First-principles data

BiSbSe<sub>3</sub> (Immm)
functional: DFT (LDA)
cell volume per atom: 26.3 Å³ per atom

MoNb (Cmmm), under biaxial strain of -1.5% in the (100) plane
functional: DFT-PBEsol
cell volume per atom: 16.0 Å³ per atom

B11 AgTi (P4/nmm)
functional: EAM (force field)
cell volume per atom: 17.7 Å³ per atom
expt.: AgTi (P4/mmm): volume = 17.17 Å³/atom (diffraction)

Cu<sub>6</sub>SbAsS<sub>8</sub> (Pm)
functional: DFT-PBE
cell volume per atom: 19.3 Å³ per atom

TiGe (F-43m)
functional: SevenNet-l3i5 (machine-learned potential)
cell volume per atom: 25.8 Å³ per atom

SnGe<sub>2</sub>O<sub>6</sub> (C222), external pressure of 5 GPa
functional: PET-OMAD-S (machine-learned potential)
cell volume per atom: 16.9 Å³ per atom

Ca6V3FeO12 (R32)
functional: PBE+U
cell volume per atom: 12.2 Å³ per atom

SrPbTi2O6 (Amm2), -2% biaxial strain in the (001) plane
functional: DFT-PBEsol
cell volume per atom: 12.4 Å³ per atom

Zn3CdSn2O8 (Pm), -3.6% uniaxial strain along [001]
functional: DFT-PBEsol
cell volume per atom: 11.8 Å³ per atom

Ir<sub>2</sub>Pt<sub>2</sub>SiGe<sub>3</sub> (Pm)
functional: DFT-PBEsol
cell volume per atom: 15.5 Å³ per atom

SiAsCl (Ima2), external pressure of 1 GPa
functional: PBE+D3(BJ)
cell volume per atom: 24.9 Å³ per atom

bismuth orthoniobate (BiNbO<sub>4</sub>) (Cmmm)
functional: DFT-PBE
cell volume per atom: 14.5 Å³ per atom
expt.: BiNbO4 (P-1): volume = 13.55 Å³/atom (diffraction)